[r²SCAN0] LiH3Se2O6 in Pc, neutral missing oxygen atom (site 4 of 6), simulation box of 48 atoms: calculated width of the largest electronic gap close to EF = 6.633 eV, calculated E_gap (HOMO-LUMO) = 6.633 eV; vs lab value: undoped LiH3Se2O6 (Pc): optical gap 4.9 eV (single crystal, 293 K, optical absorption edge)
[LDA] Rh-Ag-Zn compound RhAg3Zn4 in P4/mmm, (110) facet, 10.8 Å thick: work function Φ = 4.53 eV
[r²SCAN] Zr5Al2Sn in Fmmm, neutral Zr vacancy (14-fold site), 32-atom cell, from the pure elements: energy of formation = 2.59 eV
[HSE06] potassium lanthanum tantalum oxide KLa2TaO6 in R3, potassium-site strontium, 1 in every 4 substituted: calculated width of the largest electronic gap close to EF = 3.955 eV, calculated E_gap (HOMO-LUMO) = 1.019 eV, M_tot per cell = 1 μ_B, highest spin magnetic moment among all atomic sites = 0.318 μ_B
[PET-OMat-S (machine-learned potential)] tantalum tungsten nitride TaW3N4 in P-6m2: C44 = 97.71 GPa, Poisson's ratio (Voigt–Reuss–Hill average) = 0.324, polycrystalline longitudinal sound velocity = 5.862 km s⁻¹, isotropic aggregate VS = 2.989 km s⁻¹, θD^el = 454.9 K
[EAM (force field)] Ag-Cu compound Ag2Cu3 in R-3m (remark: without LO-TO splitting): maximum zone-center phonon frequency (no LO-TO splitting) = 251 1/cm
[SevenNet-l3i5 (machine-learned potential)] A15 Ta3Au in Pm-3n, Cu substituting for Ta, 1 in 24: substitution energy = 0.89 eV
[HSE06] La-Ru-Cu compound La3Ru2Cu4 in C2/m, (001) facet, 8.0 Å thick: work function Φ = 3.26 eV
[vdW-DF-cx] indium sulfide In2S3 in I41md, sulfur-site bromine (2-fold site), 1 in every 18 substituted: calculated width of the largest electronic gap close to EF = 1.346 eV, calculated E_gap (HOMO-LUMO) = 0.000 eV; vs lab value: undoped In2S3 (beta, tetragonal, I41/amd): band gap 2.0 eV (single crystal, optical absorption)
[PBEsol] Pt-Au-Cu compound PtAuCu6 in P4/mmm: electronic density of states near the Fermi level (within about 0.4 eV) = 0.284 states/eV per atom
[RPA@r²SCAN] ordered Si1.5Ge0.5C in Cmc21: mixing energy relative to SiC and SiGe in the P63mc structure = 245.5 meV atom⁻¹
[r²SCAN] hafnium cobalt silicide HfCoSi in P4/nmm, neutral missing hafnium atom, relative to the pure elements, supercell of 24 atoms: energy of formation = 4.16 eV
[PBEsol] sodium praseodymium sulfide NaPrS2 in R-3m: volume = 23.5 A^3/atom
[SevenNet-l3i5 (machine-learned potential)] Al4Zr3O12 in R-3: C44 = 107.0 GPa, highest phonon frequency at q = 0 for the cell used in the calculation = 772.2 1/cm, Poisson's ratio (Voigt–Reuss–Hill average) = 0.295, polycrystalline longitudinal sound velocity = 8.517 km s⁻¹, isotropic aggregate VS = 4.594 km s⁻¹, θD^el = 690.7 K
[r²SCAN] Ti-Mo-Pd compound Ti2MoPd in P4/mmm, molybdenum-site hafnium, 1 in every 8 substituted: substitution energy = 0.80 eV
[HSE06] TiNbCAs in P-3m1, (11-20) facet, 4.9 Å thick: electronic density of states near the Fermi level (within about 0.2 eV) = 0.392 states/eV per atom
[r²SCAN+rVV10] L12 PdCu3, copper-site arsenic, 1 in every 24 substituted: electronic density of states near the Fermi level (within about 0.4 eV) = 0.296 states/eV per atom
[r²SCAN] Nb-Rh-Pt compound NbRhPt3 in Cmcm, (001) facet, 3.9 Å thick: work function Φ = 5.14 eV
[HISS] Zn6S5Se in Pm, neutral S vacancy (site 4 of 5), 24-atom cell: calculated width of the largest electronic gap close to EF = 2.279 eV, calculated E_gap (HOMO-LUMO) = 2.279 eV
[HSE06] Pd-Ni-Cu compound PdNiCu2 in R-3m, (10-10) facet, 6.7 Å thick: net spin moment = 0.22 μ_B/atom
[PBEsol] Cd2STe in Pmn21, (100) surface, 10.9 Å film: surface energy = 0.30 J m⁻²
[HSE12] hafnium zirconium molybdenum carbide HfZr2MoC4 in C2/m, (010) facet, 6.4 Å thick (remark: doubtful: it includes the strain energy of another functional's geometry): surface energy = 3.16 J m⁻²
[r²SCAN] Mg3SSe2 in Cc, sulfur-site tellurium, 1 in every 6 substituted: lattice parameter a = 7.209 Å, b lattice parameter = 12.49 Å, c-axis length = 7.207 Å, average nearest-neighbor distance at the 4-coordinate dopant site = 2.729 Å, ΔV_atom/V_atom = 2.282 %
[r²SCAN+D4] In2Sb4Te9 in Cm (remark: doubtful: the gap is so narrow that the bands may be inverted): hole effective mass mh* harmonically averaged over directions = 0.307 m_0
[HSE06] SnGeBi4Te8 in P2/m, sheet, 2 layers: electron band mass = 0.11 m_0
[HSEsol] KSmF4 in Pnma, (001) surface, 15.3 Å film: net spin moment = 0.83 μ_B/atom
[HSE06] CsHS2O7 in P-1, (001) surface, 8.6 Å film: E_vac − E_CBM = 1.22 eV
[SG4] Ti-Rh-In-Ga compound TiRh4In2Ga in P4/mmm: electronic density of states near the Fermi level (within about 0.4 eV) = 0.566 states/eV per atom
[r²SCAN] TaPd2Au in Fmmm: electronic density of states near the Fermi level (within about 0.4 eV) = 0.554 states/eV per atom, isotropic shear modulus μ (Hill approximation) = 77.17 GPa, Young's modulus E in the Hill approximation = 207.5 GPa, Poisson's ratio (Voigt–Reuss–Hill average) = 0.344, polycrystalline longitudinal sound velocity = 4.575 km s⁻¹, isotropic aggregate VS = 2.229 km s⁻¹
[r²SCAN] Ca-Pd-Ag compound Ca3Pd2Ag in P4/mmm: electronic density of states near the Fermi level (within about 0.2 eV) = 0.351 states/eV per atom
[PBEsol] iridium nickel antimonide IrNi2Sb6 in P-31m, (11-20) facet, 13.3 Å thick: surface energy = 1.18 J m⁻²
[HSE06] Cu2AgTaSSe3 in Cm (remark: doubtful: it includes the strain energy of another functional's geometry): mixing energy relative to Ag3TaSSe3 and Cu3TaSSe3 in the R3m structure = -5.241 meV atom⁻¹